DFT results

Within PBEsol, ZrNiAgAl (space group P-3m1, no. 164) is found to have a lowest optical phonon frequency at Γ (imaginary shown as negative) of 102.2 1/cm, a ρ_ph(300 K) in the ab plane of 29.24 μΩ·cm, a phonon-limited resistivity along the c axis at room temperature of 71.68 μΩ·cm, an electron-phonon coupling constant λ of 0.327 and an electron mean free path λ (300 K) of 5.642 nm. Within r2SCAN, Y3FeZn2 (space group P4/mmm, no. 123) is found to have an elastic stiffness c44 of 10.49 GPa and a largest local magnetic moment (spin contribution) of 2.812 Bohr magnetons. CaMg3 (space group Fm-3m, no. 225) was studied in LDA, where its average volume per atom equals 24.3 Å³/atom. Within PBEsol, Sr2MgCu (space group P4mm, no. 99) is found to have a DOS within ~0.2 eV of E_F of 0.542 states/eV per atom, a mean carrier speed at the Fermi energy of 4.714 10⁵ m/s, a VRH shear modulus G of 14.20 GPa, a modulus of elasticity (Hill average) of 35.64 GPa, an elastic stiffness c11 of 46.21 GPa and an elastic stiffness c12 of 10.06 GPa. Within LAK, Zr2AlN (space group R3m, no. 160) (remark: doubtful: it includes the strain energy of another functional's geometry) is found to have an E_f of -1.12 eV/atom. ordered LiCl0.5Br0.5 (space group I-42d, no. 122) was studied in r2SCAN+D3(BJ)-ATM, where its mean electronic dielectric constant ε_∞ equals 2.562, its polarization-averaged long-wavelength refractive index equals 1.601 and its birefringence (n_e − n_o) equals 0.001. Within r2SCAN, NaAgHgGeSSe3 (space group P1, no. 1) (biaxially strained by +1% in the (010) plane) is found to have a theoretical band gap E_g of 0.64 eV. La2CdCuSi2 (space group P-6m2, no. 187) was studied in PBEsol (remark: doubtful), where its intrinsic resistivity at 300 K equals 202.0 μΩ·cm. TiNiGa (space group P-62m, no. 189) was studied in HSE06, where its DOS within ~0.2 eV of E_F equals 0.348 states/eV per atom. ordered AgBSe0.5Te1.5 (space group C2, no. 5) (biaxially strained by +1.5% in the (001) plane) was studied in PET-OMat-S (machine-learned potential), where its average volume per atom equals 23.6 Å³/atom. Within BEEF-vdW, AgMgAsS4 (space group I-4) is found to have an effective mass of electrons of 0.32 m₀. Within PBEsol, Ag2InGa (space group P4/mmm) (on the lattice of Mg2InGa) is found to have a theoretical band gap E_g of 0.00 eV. Within PBEsol, ScCu2NiB (space group P4/mmm, no. 123) is found to have an average volume per atom of 12.3 Å³/atom. C3GeSi6 (space group R3m, no. 160) was studied in PBEsol, where its lowest optical phonon frequency at Γ (imaginary shown as negative) equals 82.40 1/cm. Within LDA, W3Fe5 (space group P4/mmm, no. 123) (at p = 1.5 GPa) is found to have a DOS within ~0.2 eV of E_F of 1.037 states/eV per atom, a spin polarization near the Fermi level of -6.52 % and a largest local magnetic moment (spin contribution) of 1.719 Bohr magnetons. Within PET-MAD-S 1.6+D3(BJ) (machine-learned potential), YGaF6 (space group Fm-3m, no. 225) is found to have an average volume per atom of 16.7 Å³/atom. Within LDA, MnAl2Te4 (space group I-42m, no. 121) ([001]–[110] shear strain: +2.25%) is found to have a net magnetic moment μ of 0.00 μ_B/atom. Ca2NiAuN (space group P4/mmm, no. 123) was studied in BLYP (remark: doubtful: the average over energy may be far from the value at the Fermi level itself, and can even change the other way), where its DOS within ~0.2 eV of E_F equals 0.519 states/eV per atom. Within HSE06, Sr2CaRuO6 (space group I4/m, no. 87) is found to have a largest local magnetic moment (spin contribution) of 1.190 Bohr magnetons. Within SevenNet-l3i5 (machine-learned potential), Nb3Ni (space group Pm-3n, no. 223) is found to have an E_f of -0.05 eV/atom. Within PBEsol0, Mg2As2O7 (magnesium pyroarsenate) (space group C2/m, no. 12) (at p = 15 GPa) (remark: without LO-TO splitting) is found to have a highest Γ-point phonon frequency of 1132 1/cm. In experiments on Mg2As2O7 (C2/m) at ambient pressure, the highest zone-centre phonon is 1006 cm⁻¹ (powder, highest infrared absorption maximum). Zr6CuAg (space group Pm-3, no. 200) was studied in PBEsol, where its E_f equals -0.04 eV/atom. Cs2NaAlBr5F (space group I4mm, no. 107) was studied in LDA, where its m_h* (harmonic average over directions) equals 0.846 m₀. Within HSE06, CsCl-type MnPd (biaxially strained by -1.2% in the (001) plane) (remark: not the ground state) is found to have an average volume per atom of 15.7 Å³/atom. Experiment gives unstrained MnPd (Pm-3m) a volume of 15.63 Å³/atom (diffraction).